First-principles data

formula  space group  theory  V/N [Å^3/atom]  experiment
BeO  P4₂/mnm  PBE  7  volume = 6.97 Å³/atom (diffraction)